DFT results

According to PET-MAD-S 1.6 (machine-learned potential), a neutral niobium antisite on the zirconium site (site 3 of 3) in Zr6NbMoC8 in C2/m (48-atom cell, μ_i = μ_i(pure element)) has a defect formation enthalpy ΔH_f of 0.58 eV.

At the r2SCAN level, a neutral molybdenum antisite on the silver site in Mo7Ag in C2/m (32-site supercell) shows a N(E) within ~0.4 eV of E_F of 0.644 states/eV per atom.

At the HSE06 level, an aluminum substitutional on copper in Ca2CuO3 in Immm (1 in every 5 substituted) (remark: doubtful: it includes the strain energy of another functional's geometry) shows a substitution energy E_sub of -4.02 eV.

At the r²SCAN+rVV10 level, Fe substituting for Mn in Ge2MnSe4 in R-3m (1 in 4) shows a N(E) within ~0.4 eV of E_F of 0.344 states/eV per atom, a spin polarization P close to the Fermi level of 29.99 %, a net spin magnetic moment per cell of 14.26 μB and a maximum atom-resolved spin moment of 3.939 μB.

According to vdW-DF3-opt2, the (10-10) surface of Y3IrAg2 in P-3m1 (4.3 Å film) has an E_vac − E_F of 3.35 eV.

At the HSE06 level, a neutral sulfur antisite on the selenium site (next to 4 Cd) in Cd2Zn6S5Se3 in P3m1 (48-atom cell, μ_i = μ_i(pure element)) (remark: doubtful: it includes the strain energy of another functional's geometry) shows a defect formation enthalpy ΔH_f of -0.21 eV.

According to LDA, the (11-20) surface of In3Ga2As4Sb in R3m (8.5 Å film) has a computed E_g (direct) of 0.828 eV.

At the HSE12 level, a nanosheet of Sn2ZnO3 in Pmn2_1 (layer count 2) shows a computed E_g (direct) of 2.915 eV.

At the r2SCAN level, the (010) facet of BaAuSbSe3 in P2_1/m (film 8.1 angstroms in thickness) shows an ionization energy of 5.09 eV.

At the HSE06 level, the (001) facet of Mg6Ga5Al in Immm (film 12.8 angstroms in thickness) shows a N(E) within ~0.2 eV of E_F of 0.321 states/eV per atom.

According to GAM, Hf4AgAu3Cu16 in P-43m has a computed band-gap energy of 0.00 eV.

At the PET-MAD-S 1.6 (machine-learned potential) level, the neutral tin vacancy in SnSi5CGe5 in Pmm2 (48-atom cell, μ_i = μ_i(pure element)) shows a defect formation enthalpy ΔH_f of 0.27 eV.

At the r²SCAN+rVV10 level, a nanosheet of SnGeSSe in P2_1/m (layer count 2) shows a computed E_g (direct) of 1.367 eV.

At the r2SCAN level, an indium substitutional on magnesium (site 2 of 2) in Mg2ZnSn5O8 in Pmm2 (1 in every 4 substituted) (remark: doubtful: it includes the strain energy of another functional's geometry) shows a substitution energy E_sub of 2.62 eV.

At the HSE06 level, Mn substituting for V (site 4 of 5) in V12AuSi3 in Pmmm (1 in 24) (remark: doubtful: it includes the strain energy of another functional's geometry) shows a substitution energy E_sub of 1.88 eV.

At the PBEsol+DMFT level, the (010) facet of Mn2B in Fddd (film 5.3 angstroms in thickness) shows a long-time d-shell moment in the paramagnet (maximum over sites) of 3.483 μB and a maximum instantaneous local moment of a d shell of 3.659 μB.

According to PBEsol, a (100) film of Ni2AuGa (about 9 Å thick (on the ordered crystal's own axes)) has a computed band-gap energy of 0.00 eV.

According to PBEsol, a bromine substitutional on arsenic in cubic GaAs (1 in every 27 substituted) (remark: doubtful) has a substitution energy E_sub of 0.97 eV.

According to HSE06, the (001) facet of TaCuGe in Pnma (film 14.7 angstroms in thickness) has a computed band-gap energy of 0.00 eV.

According to HSE06, V substituting for Nb in B-Nb2O5 in C2/c (5% V) has a cell parameter a of 12.69 angstrom, a unit cell dimension b of 4.879 angstrom, a unit cell dimension c of 5.573 angstrom, a mean distance between the dopant and its 6 nearest neighbours of 1.925 angstrom and a ΔV/V (per-atom volumes) of -0.645 %.

At the r2SCAN level, güggenite (MgCu2O3) shows a cell parameter a of 4.017 angstrom, a unit cell dimension b of 9.358 angstrom and a unit cell dimension c of 3.179 angstrom. As measured, it has a = 4, b = 9.35, c = 3.19 Å (diffraction, on the paper's own axes).

According to PBEsol, Sr2Pd4SnGe3 in P-4m2 has an average volume per atom of 20.1 A^3/atom.

According to PBEsol, the (100) facet of CaPd2InGa in P4/nmm (film 8.7 angstroms in thickness) has an E_vac − E_F of 3.90 eV.

At the HSE06 level, the (100) surface of Cu2CdSiS4 in I-42m (8.1 Å film) shows a mean nearest-neighbour (NN) spacing of 2.178 angstrom, a film thickness (nucleus to nucleus) of 8.294 angstrom and a minimum interatomic distance of 2.079 angstrom.